Compound, Symmetry, Case, Method, Atomic volume [Å³/atom], experimental value
ordered Ta0.5Nb0.5Mo4, P4/m, "biaxial ε∥ = +1%, (100) plane", CHGNet 0.3.0 (machine-learned potential), 16.4, -
As2Mo, Cmc21, "biaxial ε∥ = +1%, (001) plane", PET-OMat-S (machine-learned potential), 17.5, unstrained As2Mo (C2): volume 16.77 Å³/atom (diffraction)
AlLa2Si, Amm2, "biaxial ε∥ = -4.5%, (010) plane", DFT (PBEsol), 24.9, -
CoFe4NiPt6, P4/mmm, at 2 gigapascals, SevenNet-l3i5 (machine-learned potential), 13.5, -